How well do first-principles methods describe beta-Zr2O(PO4)2?

Volume. Experiment gives 13.06 Å³/atom (diffraction). Calculations give 13.3 Å³/atom with r²SCAN and 13.22 Å³/atom with r²SCAN+rVV10.

Lattice thermal conductivity at 300 K. Measurements give 4.01 W/(m K) (thermal conductivity, β, ceramic, 298 K, about 96% dense). Calculations give 5.5 W/(m K) with r²SCAN.